Computed values

According to DFT (PBEsol), tetragonal AlMoPt₆ in #123 has an elastic stiffness coefficient c33 of 370.5 GPa, an elastic stiffness coefficient c44 of 118.3 GPa, a Poisson's ratio from the Hill-averaged bulk and shear moduli of 0.332, a longitudinal wave speed cL in a polycrystal of 4.734 km/s, a polycrystalline shear wave velocity of 2.375 km/s and a Debye temperature from elastic wave velocities of 322.8 K.
According to DFT (PBEsol), tetragonal KBiNb₂O₆ in #99 has an elastic stiffness coefficient c33 of 369.5 GPa, an elastic stiffness coefficient c44 of 29.02 GPa, a Poisson's ratio from the Hill-averaged bulk and shear moduli of 0.337, a longitudinal wave speed cL in a polycrystal of 5.866 km/s, a polycrystalline shear wave velocity of 2.909 km/s and a Debye temperature from elastic wave velocities of 410.9 K.
At the DFT (r2SCAN) level, NiAs-type BaO in P63/mmc shows an elastic stiffness coefficient c33 of 171.7 GPa, an elastic stiffness coefficient c44 of 24.11 GPa, a Poisson's ratio from the Hill-averaged bulk and shear moduli of 0.324, a longitudinal wave speed cL in a polycrystal of 4.303 km/s, a polycrystalline shear wave velocity of 2.195 km/s and a Debye temperature from elastic wave velocities of 267.5 K. In the lab, BaO (rock salt, Fm-3m) shows a Poisson's ratio of 0.282 (280 K, adiabatic, Hill average of single-crystal constants, ultrasonic pulse), a longitudinal speed of sound of 4.523 km/s (298 K, adiabatic, Hill average of single-crystal constants, ultrasonic pulse), a transverse speed of sound of 2.476 km/s (296 K, adiabatic, Hill average of single-crystal constants, ultrasonic pulse) and a Debye temperature of 290.9 K (298 K, from elastic constants, Hill average of single-crystal elastic constants, ultrasonic pulse).
According to DFT (r2SCAN), hexagonal ordered Hf₀.₅Zr₀.₅B₂ in #191 has an elastic stiffness coefficient c33 of 459.5 GPa, an elastic stiffness coefficient c44 of 264.0 GPa, a Poisson's ratio from the Hill-averaged bulk and shear moduli of 0.129, a longitudinal wave speed cL in a polycrystal of 8.241 km/s, a polycrystalline shear wave velocity of 5.378 km/s and a Debye temperature from elastic wave velocities of 812.7 K.
According to DFT (PBEsol), trigonal V₅WC₃ in #156 has an elastic stiffness coefficient c33 of 471.9 GPa, an elastic stiffness coefficient c44 of 91.64 GPa, a Poisson's ratio from the Hill-averaged bulk and shear moduli of 0.276, a longitudinal wave speed cL in a polycrystal of 7.301 km/s, a polycrystalline shear wave velocity of 4.062 km/s and a Debye temperature from elastic wave velocities of 607.5 K.
At the DFT (r2SCAN) level, trigonal Pt₉Al₂Sn in #164 shows an elastic stiffness coefficient c33 of 374.9 GPa, an elastic stiffness coefficient c44 of 85.27 GPa, a Poisson's ratio from the Hill-averaged bulk and shear moduli of 0.330, a longitudinal wave speed cL in a polycrystal of 4.547 km/s, a polycrystalline shear wave velocity of 2.289 km/s and a Debye temperature from elastic wave velocities of 308.2 K.
According to hybrid DFT (HSE06), rhombohedral Na₂LiAu₃C₆ in #155 has an elastic stiffness coefficient c33 of 458.0 GPa, an elastic stiffness coefficient c44 of 2.52 GPa, a maximum phonon frequency at Γ (simulation cell) of 2070 1/cm and a Poisson's ratio from the Hill-averaged bulk and shear moduli of 0.294.
At the hybrid DFT (HSE06) level, Sc2Zn3Ge in R-3m shows an elastic stiffness coefficient c33 of 84.12 GPa, an elastic stiffness coefficient c44 of 63.64 GPa, a Poisson's ratio from the Hill-averaged bulk and shear moduli of 0.260, a longitudinal wave speed cL in a polycrystal of 4.996 km/s, a polycrystalline shear wave velocity of 2.844 km/s and a Debye temperature from elastic wave velocities of 364.9 K.
According to hybrid DFT (HSE06), NbRu5 in P-62m has an elastic stiffness coefficient c33 of 599.9 GPa, an elastic stiffness coefficient c44 of 172.2 GPa, a Poisson's ratio from the Hill-averaged bulk and shear moduli of 0.273, a longitudinal wave speed cL in a polycrystal of 6.760 km/s, a polycrystalline shear wave velocity of 3.775 km/s and a Debye temperature from elastic wave velocities of 520.1 K.
At the DFT (PBEsol) level, hexagonal SrMg₃Ag₂ in #191 shows an elastic stiffness coefficient c33 of 83.77 GPa, an elastic stiffness coefficient c44 of 23.98 GPa, an orientationally averaged unscreened plasma frequency of 5.904 eV, an ωp (basal plane) of 5.337 eV, an ωp ∥ c of 6.900 eV and a ρ × λ (directional average) of 11.57 10⁻¹⁶ Ω m².
At the DFT-LDA level, ZnSnBi2 in I-42d shows an elastic stiffness coefficient c33 of 62.52 GPa, an elastic stiffness coefficient c44 of 25.50 GPa, a Poisson's ratio from the Hill-averaged bulk and shear moduli of 0.305, a longitudinal wave speed cL in a polycrystal of 3.031 km/s, a polycrystalline shear wave velocity of 1.605 km/s and a Debye temperature from elastic wave velocities of 166.9 K.
At the DFT (PBEsol) level, hexagonal PbAgBi in #186 shows an elastic stiffness coefficient c33 of 51.70 GPa, an elastic stiffness coefficient c44 of 22.43 GPa, a Poisson's ratio from the Hill-averaged bulk and shear moduli of 0.389, a longitudinal wave speed cL in a polycrystal of 2.547 km/s, a polycrystalline shear wave velocity of 1.088 km/s and a Debye temperature from elastic wave velocities of 121.7 K.
According to PBE0, tetragonal ordered Cd₀.₄Zn₀.₆S₀.₈Se₀.₂ in #119 has an elastic stiffness coefficient c33 of 90.82 GPa, an elastic stiffness coefficient c44 of 32.26 GPa, a Poisson's ratio from the Hill-averaged bulk and shear moduli of 0.332, a longitudinal wave speed cL in a polycrystal of 4.660 km/s, a polycrystalline shear wave velocity of 2.335 km/s and a Debye temperature from elastic wave velocities of 275.9 K.
According to DFT (PBEsol), Sr2Ag2SiGe in P4mm has an elastic stiffness coefficient c33 of 63.49 GPa, an elastic stiffness coefficient c44 of 28.31 GPa, an ωp ∥ c of 1.978 eV, a Poisson's ratio from the Hill-averaged bulk and shear moduli of 0.275, a longitudinal wave speed cL in a polycrystal of 3.861 km/s and a polycrystalline shear wave velocity of 2.151 km/s.
According to hybrid DFT (HSE06), rhombohedral Na₅Al₂ in #166 has an elastic stiffness coefficient c33 of 47.47 GPa, an elastic stiffness coefficient c44 of 3.53 GPa, a Poisson's ratio from the Hill-averaged bulk and shear moduli of 0.303, a longitudinal wave speed cL in a polycrystal of 4.259 km/s, a polycrystalline shear wave velocity of 2.264 km/s and a Debye temperature from elastic wave velocities of 251.0 K.
According to DFT (PBEsol), magnesite (MgCO₃) in #167 (at 10 GPa) has an elastic stiffness coefficient c33 of 198.9 GPa, an elastic stiffness coefficient c44 of 74.20 GPa, a Poisson's ratio from the Hill-averaged bulk and shear moduli of 0.282, a longitudinal wave speed cL in a polycrystal of 9.094 km/s, a polycrystalline shear wave velocity of 5.013 km/s and a Debye temperature from elastic wave velocities of 811.8 K. In experiments on MgCO3 (R-3c) at ambient pressure, the C33 is 153.7 GPa (Brillouin spectroscopy) and the Debye temperature is 746.8 K (single crystal, 298 K, from elastic constants, Hill average from single-crystal elastic constants, ultrasonic pulse). In experiments on MgCO3 (calcite type, R-3c) at ambient pressure, the Poisson's ratio is 0.251 (298 K, Hill average from measured single-crystal stiffnesses, ultrasonic pulse) and the transverse speed of sound is 4.751 km/s (298 K, Hill average from measured single-crystal stiffnesses, ultrasonic pulse). In experiments on MgCO3 (magnesite, R-3c) at ambient pressure, the C44 is 54.8 GPa (298 K) and the longitudinal speed of sound is 8.2 km/s.